Computed values

formula & symmetry & theory & remark & result & experimental value \\
\hline
linnaeite (Co$_{3}$S$_{4}$) & - & DFT-PBEsol & - & heat of formation -0.6 eV per atom & formation enthalpy = -359.2 kJ/mol (298 K) \\
cubic Laves phase ZrCo$_{2}$ & - & revTPSS & - & heat of formation -0.3 eV per atom & formation enthalpy = -107 kJ/mol, or -0.371 eV/atom (298 K, direct synthesis calorimetry) \\
rock-salt BaS & Fm-3m & hybrid DFT (HSE06) & - & computed lowest direct bandgap 3.27 eV & smallest direct gap = 3.94 eV (NaCl structure, 2 K, at X) \\
BGO (Bi$_{4}$Ge$_{3}$O$_{12}$) & - & rev-vdW-DF2 & - & computed lowest direct bandgap 3.59 eV & band gap = 4.1 eV (eulytite, 298 K, approximate value) \\
Cs$_{2}$AgSbCl$_{6}$ double perovskite & Fm-3m & hybrid DFT (HSE06) & - & computed lowest direct bandgap 3.29 eV & - \\
B1 NaI & - & DFT-PBEsol & - & electronic dielectric constant 3.48 & electronic permittivity = 2.91 (NaCl structure, square of refractive index) \\
chlorargyrite (AgCl) & - & vdW-DF-cx & - & computed electronic band gap 0.8 eV & band gap = 3.2 eV (298 K) \\
A7 Sb & - & LAK & it relaxed far from the starting structure & shear modulus (isotropic average) 9.39 GPa; effective isotropic Young modulus Y 23.8 GPa; orientation-averaged Poisson's ratio 0.268; C11 63.7 GPa; C12 23.9 GPa; C13 14.7 GPa & shear modulus = 20 GPa (trigonal), Young's modulus = 77.759 GPa, Poisson's ratio = 0.33 (rhombohedral, polycrystal, derived from measured elastic moduli), C11 = 101 GPa (α-As type), C12 = 34.5 GPa (single crystal, 295 K), C13 = 26.4 GPa (single crystal, ultrasonic pulse echo) \\